Computed values

Compound & Symmetry & Case & Method & Remark & Result & experimental value \\
\hline
Al$_{2}$SiS & I$\bar{4}$2d & - & MS2 & doubtful: it includes the strain energy of another functional's geometry & formation energy per atom -0.47 eV atom⁻¹ & - \\
BaCaSb$_{2}$N$_{2}$ & P$\bar{4}$m2 & - & HSE06 & doubtful & average DOS within approximately ±0.2 eV of the Fermi level 0.309 states/eV per atom & - \\
Hf$_{3}$Pt$_{2}$SSe$_{9}$ & P3m1 & +1% uniaxial strain along [1-100] & r2SCAN+rVV10 & - & avg. transverse strain ε$_{T}$ -0.266 % & - \\
CaAg5In & I-4m2 & - & r²SCAN & - & formation energy per atom -0.19 eV atom⁻¹ & - \\
CaCo$_{3}$B & Pm$\bar{3}$m & - & HSE06 & - & calculated E$_{g}$ 0.00 eV & - \\
PbBiVO$_{5}$ & P$\bar{1}$ & at 7.5 GPa & GGA-PBEsol & - & cell length a 5.406 Å; cell length b 6.780 Å; unit-cell parameter c 7.069 Å; calculated density 8.387 g/cm^3; mean nearest-neighbor separation 1.903 Å; minimum distance from O to its nearest neighbors 1.692 Å & PbBiVO5 (P-1): a = 5.609, b = 7.111, c = 7.298 Å (298 K, X-ray and neutron diffraction, on the paper's own axes) \\
SrAg2Se2 & P-3m1 & - & HSE06 & - & formation energy per atom -1.03 eV atom⁻¹ & - \\
CaCu$_{2}$In & P4/mmm & - & vdW-DF-cx & - & elastic-constant Debye temperature T$_{D}$ 274.4 K & - \\
YCu$_{2}$Al$_{3}$ & P6/mmm & - & GGA-PBEsol & - & average DOS within approximately ±0.2 eV of the Fermi level 0.262 states/eV per atom & - \\
SrPt$_{2}$Zn$_{3}$ & P6/mmm & - & r²SCAN & - & average DOS within approximately ±0.2 eV of the Fermi level 0.330 states/eV per atom & - \\
Nb4Ti3Mo2 & P-3m1 & - & GGA-PBEsol & doubtful & basal-plane ρ$_{e}$-ph at 300 K 57.47 uOhm cm; ρ$_{c}$ (phonon-limited, 300 K) 53.69 uOhm cm; λ$_{ep}$ 1.146; electron mean free path at 300 K 1.490 nm & - \\
TaIrPtNi & I$\bar{4}$m2 & - & r²SCAN & - & basal-plane ρ$_{e}$-ph at 300 K 20.01 uOhm cm; ρ$_{c}$ (phonon-limited, 300 K) 11.06 uOhm cm; λ$_{ep}$ 0.283; electron mean free path at 300 K 8.124 nm & - \\
K$_{3}$La$_{3}$S$_{3}$Te$_{2}$Se & Cm & - & r²SCAN & - & hole effective mass m$_{h}$* harmonically averaged over directions 0.780 m_0; highest Gamma-point phonon wavenumber of the calculated cell 213.7 1/cm; alloy formation enthalpy from the R3m parent compounds KLaSSe and KLaSTe 4.065 meV/atom & - \\
Mg2LiInSe4 & Cm & - & rSCAN & - & calculated E$_{g}$ 1.72 eV & - \\
BaCu2Si & P63/mmc & - & LDA & - & average volume per atom 20.1 Å3/atom & - \\
rhombohedral NiF$_{3}$ & R$\bar{3}$c & - & optPBE-vdW & - & maximum local spin moment 0.810 μ_B & - \\
SrHfCu4Al2 & P-6m2 & - & MACE-MPA-0 (machine-learned potential) & - & C44 36.83 GPa; isotropic Poisson ratio (VRH) 0.278; longitudinal acoustic velocity (polycrystalline average) 4.181 km s⁻¹; transverse elastic wave velocity in the polycrystal 2.318 km s⁻¹; elastic-constant Debye temperature T$_{D}$ 293.3 K & - \\
SnGeS$_{2}$ & Cm & - & GGA-PBEsol & - & G$_{H}$ 29.86 GPa; Young's modulus E in the Hill approximation 74.53 GPa; isotropic Poisson ratio (VRH) 0.248; longitudinal acoustic velocity (polycrystalline average) 4.247 km s⁻¹; transverse elastic wave velocity in the polycrystal 2.458 km s⁻¹; elastic-constant Debye temperature T$_{D}$ 292.3 K & - \\
SrPdPt3Ag & R3m & - & WC & - & average DOS within approximately ±0.4 eV of the Fermi level 0.590 states/eV per atom & - \\
Sr$_{2}$AgGa$_{3}$ & P$\bar{6}$m2 & - & SevenNet-0 (machine-learned potential) & - & formation energy per atom -0.42 eV atom⁻¹ & - \\
Cs$_{2}$H$_{2}$FBr$_{3}$ & Fmm2 & - & HSE06 & - & lowest optical phonon frequency at Γ (imaginary shown as negative) -30.38 1/cm & - \\
LiCaScF$_{6}$ & P3 & - & PET-MAD-S 1.6 (machine-learned potential) & without LO-TO splitting & highest optical phonon frequency at Γ 466 1/cm & - \\
Ta4As5P3 & P1 & - & MACE-MPA-0 (machine-learned potential) & - & average volume per atom 17.3 Å3/atom & - \\
Nb4C3N & Cmmm & - & r²SCAN & - & calculated density 7.834 g/cm^3; mean nearest-neighbor separation 2.201 Å; cell length a 6.315 Å; cell length b 8.948 Å; unit-cell parameter c 3.163 Å; ⟨d⟩ from the Nb site to its 6 NNs 2.236 Å & - \\
MgLu2HfO6 & R3 & - & GGA-PBEsol & - & average volume per atom 12.3 Å3/atom & - \\
TaTi2Si3C6 & P3m1 & - & vdW-DF2 & doubtful: the average over energy may be far from the value at the Fermi level itself, and can even change the other way & average DOS within approximately ±0.4 eV of the Fermi level 0.251 states/eV per atom & - \\
CaPt$_{3}$Al$_{2}$ & P6/mmm & - & HSE06 & - & average DOS within approximately ±0.2 eV of the Fermi level 0.228 states/eV per atom & - \\
Ti2VNi & P4/mmm & - & HSE06 & - & average DOS within approximately ±0.2 eV of the Fermi level 0.785 states/eV per atom; average electron speed at the Fermi level 4.208 10⁵ m/s; C11 144.6 GPa; C12 235.8 GPa; C13 122.2 GPa; C33 232.5 GPa & - \\
LaMn2GeSi & I4mm & - & GGA-PBEsol & - & cell length a 3.981 Å; unit-cell parameter c 10.69 Å; calculated density 6.851 g/cm^3; mean nearest-neighbor separation 2.515 Å & - \\
rock-salt CaO & Fm-3m & -1.6% biaxial strain in the (111) plane & r²SCAN & without LO-TO splitting & highest optical phonon frequency at Γ 302 1/cm & unstrained CaO (Fm-3m): highest zone-centre phonon 311 cm⁻¹ \\
B20 CoSi & P2$_{1}$3 & +1.5% uniaxial strain along [111] & vdW-DF2 & - & lowest optical phonon frequency at Γ (imaginary shown as negative) 139.3 1/cm & - \\
In$_{5}$P$_{2}$As$_{2}$Sb & Cm & +1.6% uniaxial strain along [100] & GFN1-xTB (tight binding) & - & average volume per atom 28.6 Å3/atom & - \\